Computed values

Compound & Space group & experimental value & Method & Calculated band gap [eV] \\
\hline
rhombohedral AgCrSe2 & R3m & band gap 0.5 eV (ordered layered phase, single crystal, optical conductivity from reflectivity) & r2SCANh & 1.32 \\
tetragonal BaAl2Si4S12 & P4/mcc & - & r2SCAN+rVV10 & 3.43 \\
tetragonal Pd2AuAl & I4/mmm & - & DFT-r2SCAN & 0.00 \\
KInGe4Se8S2 & I-4 & - & DFT-HSE06 & 2.95 \\
perovskite RbUO3 & - & - & DFT-HSE06 & 3.74 \\
orthorhombic Ca2BiVO6 & Cmc21 & - & DFT-HSE06 & 4.37 \\
monoclinic CrGeO5 & Pc & - & DFT-HSE06 & 2.37 \\
TlIn3P4S16 & P-4 & - & HSE06+D3 & 2.55 \\